1. Ag2ZnGeTe4 (I-4), [100], [001] shear strain component = +2.4%: HSE calculated E_g 0.85 eV
2. Ti2TaCu3 (Pmmm): HSE (remark: doubtful: it relaxed to a cell whose proportions differ from the given one's by over 8%) calculated E_g 0.00 eV
3. BaSrTe2 (R3m): HSE calculated E_g 2.46 eV
4. YScSn (P4/nmm): HSEsol calculated E_g 0.00 eV
5. Nb3TiMo4 (P4/mmm): r²SCAN+rVV10 calculated E_g 0.00 eV
6. MgCdHg3Te5 (R3m): r²SCAN+rVV10 (remark: doubtful: the gap is so narrow that the bands may be crossed or inverted) calculated E_g 0.14 eV
7. InBi (P4/nmm), +0.75% shear strain between [100] and [001]: HSEsol calculated E_g 0.00 eV
8. V5Al (Cmmm), external pressure of 5 GPa: WC calculated E_g 0.00 eV
9. MgCdSn2P2As2 (P1), under uniaxial strain of +3% in the [100] direction, other dimensions fixed: HSEsol calculated E_g 1.06 eV
10. RbCsSc2Te4 (P-6m2): PBEsol+SOC calculated E_g 0.49 eV
11. Cs2LiAlCl6 (P-3m1): HSE calculated E_g 6.17 eV
12. Y3PdZn2 (P4/mmm): HSE calculated E_g 0.00 eV
13. Ti2Nb2CN3 (P4mm): r²SCAN+rVV10 calculated E_g 0.00 eV
14. CdGa4Sb4Te (R3m): GGA-PBEsol calculated E_g 0.00 eV [experimental value: CdGa4Sb4Te (alloy, F-43m): band gap = 0.8 eV (300 K, handbook value)]
15. Ge2Si (P3m1), -2.25% (0001) biaxial strain: HSE calculated E_g 0.89 eV
16. PbO (P213), on the lattice of SnO: r²SCAN calculated E_g 2.47 eV [experimental value: unstrained PbO (phase not stated): band gap = 1.9 eV (298 K)]
17. Al2PSb (Pmc2_1): r²SCAN0 calculated E_g 2.34 eV
18. Cd2SeS (P3m1), m/n superlattice, m = 4, n = 4: HISS calculated E_g 1.96 eV
19. NaLiBe2Sb2 (P-3m1): HLE17 calculated E_g 1.46 eV
20. Sr3CaS2O2 (P4/mmm): GGA-PBEsol calculated E_g 2.10 eV
21. CdGa3 (P4/mmm): rSCAN calculated E_g 0.00 eV
22. calcium indate (Fd-3m), -3.6% (001) biaxial strain: DD-RSH-CAM calculated E_g 4.99 eV [experimental value: unstrained CaIn2O4 (orthorhombic, Pnma): band gap = 3.88 eV (powder, diffuse reflectance)]
23. AgCuZnSiSe4 (I-4), -0.5% (100) biaxial strain: HSE12 calculated E_g 1.81 eV
24. CaBe2PAs (I4mm), using the SrBe2PAs cell parameters: r²SCAN calculated E_g 1.09 eV
25. Pt5S3Se5Te2 (P3m1), -3% biaxial strain in the (0001) plane: r²SCAN+rVV10 calculated E_g 0.00 eV
26. cesium dititanate (C2/m): DD-r²SCANH calculated E_g 6.53 eV
27. ferroelectric LN, +1% (11-20) biaxial strain: WC calculated E_g 3.59 eV [experimental value: unstrained LiNbO3 (R3c): band gap = 4.0 eV (approximate value)]
28. H2InIBr4 (P1): r²SCAN+D3(BJ) calculated E_g 2.83 eV
29. NaMgBN2 (I-4m2), -2.25% uniaxial strain along [001]: r²SCAN calculated E_g 2.12 eV
30. Ru2AlSn (P4/mmm): PBEsol+DMFT calculated E_g 0.00 eV
31. MgNiSb (F-43m), using the InNiSb cell parameters: GGA-PBEsol calculated E_g 0.00 eV
32. Cu3Ni3Sn2 (Fmmm), +3% biaxial strain in the (100) plane: optB88-vdW calculated E_g 0.00 eV